GGA-PBEsol predicts that Al4GaInN6 (space group Cm) has an electron effective mass of 0.26 m_e.
rVV10 predicts that Mo3S2Se6Ti (space group P3m1) (-4.5% biaxial (0001) strain at constant perpendicular cell length) has a density of states within about 0.4 eV of the Fermi level of 0.256 states/eV per atom, an energy relative to the unstrained cell of 56.45 meV/atom and a mean in-plane stress, positive in tension of -10.28 GPa.
rMS-RPBEl gives C2NZr6 (space group P-31m) a density of states within about 0.2 eV of the Fermi level of 0.899 states/eV per atom.
r2SCAN+D3(BJ) gives Hf2S2Se4Zr (space group C2/m) (biaxially strained by -3% in the (001) plane) a lattice constant a of 13.46 Å, a lattice constant b of 3.612 Å, a lattice constant c of 9.006 Å, a density of 6.512 g/cm³, a mean distance to the nearest neighbour of 2.598 Å and a shortest distance from Hf to its first shell of neighbours of 2.522 Å.
PET-MAD-S 1.6+D3(BJ) (machine-learned potential) gives Ga3P2Sb (space group I-4m2) (6 GPa) a volume of 20.9 Å³/atom.
RS-DDH predicts that MgO2Zn (space group R-3m) ([0001], [11-20] shear strain component = +3.6%) has a theoretical smallest direct gap of 5.487 eV. As measured, MgO2Zn (alloy, P63mc) has a band gap of 4.5 eV (film).
HSE predicts that AsMn2PSe8 (space group P-1) (remark: doubtful: it includes the strain energy of another functional's geometry) has an energy of mixing from MnAsSe4 and MnPSe4 in the C2/m structure of 0.375 meV/atom.
GFN1-xTB (tight binding) gives AlInP2 (space group P-4m2) (1 GPa) a lowest optical phonon at the zone centre (negative if imaginary) of 51.38 cm⁻¹.
GGA-PBEsol predicts that ScInAl2N4 (space group P-4m2) has a bulk modulus of 168 GPa.
GGA-PBEsol predicts that AsBe4Na4P3 (space group I4mm) has a mean electronic relative permittivity of 7.750 and a long-wavelength refractive index (mean over directions) of 2.784.
OFR2 gives Mn3Mo (space group Immm) a density of states within about 0.2 eV of the Fermi level of 0.991 states/eV per atom, a mean Fermi velocity of 2.931 10⁵ m/s, a spin polarisation near the Fermi level of 36.64 % and a largest spin moment on one atom of 1.875 μB.
GGA-PBEsol gives As2CsMg4P (space group P4/mmm) (biaxially strained by -2% in the (100) plane) an energy relative to the unstrained cell of 4.631 meV/atom and a mean in-plane stress, positive in tension of -1.497 GPa.
GGA-PBEsol gives KNaO4Zn3 (space group Cm) an elastic Debye temperature of 363.9 K.
GGA-PBEsol gives Ge4PbS2SnTe4 (space group Cm) (biaxially strained by +3% in the (001) plane) a theoretical band gap of 0.15 eV.
r2SCAN-L gives FRuS (space group P3m1) (remark: doubtful: it includes the strain energy of another functional's geometry) a formation energy of -0.96 eV/atom.
r²SCAN predicts that AsNaS2 (space group C2/c) has a transverse speed of sound in a polycrystal of 2.300 km/s and an elastic Debye temperature of 268.9 K.
PET-MAD-S 1.6 (machine-learned potential) predicts that InGa2AlSb4 (space group P3m1) has a volume of 30.5 Å³/atom.
PBEsol+DMFT gives BaCuO2SeSr (space group I4/mmm) (biaxially strained by +1% in the (001) plane) a largest lasting moment of a d shell in the paramagnet of 0.013 μB, a largest instantaneous moment of a d shell of 0.314 μB and a mass enhancement of the quasiparticles of 1.001.
r2SCAN+rVV10 gives AsP5Sn6 (space group Cm) a density of 5.027 g/cm³, a mean distance to the nearest neighbour of 2.557 Å, a lattice constant a of 16.16 Å, a lattice constant b of 3.957 Å, a lattice constant c of 9.824 Å and a β of the conventional cell of 97.92 °.
GGA-PBEsol gives AuGaS2 (space group R-3m) an elastic constant C13 of 54.92 GPa, an elastic constant C33 of 327.7 GPa, an elastic constant C44 of 8.87 GPa and a Poisson's ratio (Hill average) of 0.368.
rMGGAC predicts that Pt5Rh (space group Cmmm) (biaxially strained by -3% in the (010) plane) has a theoretical band gap of 0.00 eV.
HISS predicts that AgCuMgSe4Si (space group I-4) has a longitudinal speed of sound in a polycrystal of 4.298 km/s, a transverse speed of sound in a polycrystal of 2.131 km/s and an elastic Debye temperature of 248.6 K.
GGA-PBEsol gives TaGeSi (space group Cmmm) an electron-phonon coupling constant λ of 0.273 and an electrons' mean free path at 300 K of 13.63 nm.
HSE predicts that As4MoTa2W (space group Amm2) (with the lattice vectors of Ta2WMoP4) has a theoretical band gap of 0.00 eV.
DFT-LDA predicts that rock-salt strontia (+1% [110] uniaxial strain) has an energy relative to the unstrained cell of 0.701 meV/atom and a uniaxial stress, positive in tension of 1.486 GPa.
r²SCAN predicts that Be4CdZn3S8 (space group P3m1) (remark: without LO-TO splitting) has a highest zone-center phonon of 639 cm-1.
PET-OMat-S (machine-learned potential) predicts that F6MoSr (space group P312) (+1.6% biaxial (11-20) strain at constant perpendicular cell length) has a lowest optical phonon at the zone centre (negative if imaginary) of 55.23 cm⁻¹.
GGA-PBEsol predicts that calcium dichloride (CaCl2) (space group Fm-3m) has a volume of 24.3 Å³/atom. In experiments on CaCl2 (Pnnm), the volume is 28.09 Å³/atom (diffraction).
HSE predicts that CaZn2O3 (space group Immm) has a formation energy of -1.92 eV/atom.
r²SCAN predicts that HfLu2O5 (space group C2/c) (with the lattice vectors of Lu2TiO5) has a lowest optical phonon at the zone centre (negative if imaginary) of 61.19 cm⁻¹.
GFN1-xTB (tight binding) gives 2H-niobium(IV) selenide (space group P63/mmc) (biaxially strained by +4.5% in the (0001) plane) a theoretical band gap of 0.00 eV. In the lab, unstrained NbSe2 (2H, P63/mmc) shows a band gap of 0 eV (a metal, no gap).
HSE predicts that HfNSc2Zn (space group P4/mmm) (with the lattice vectors of Sc2TiZnN) has a theoretical band gap of 0.00 eV.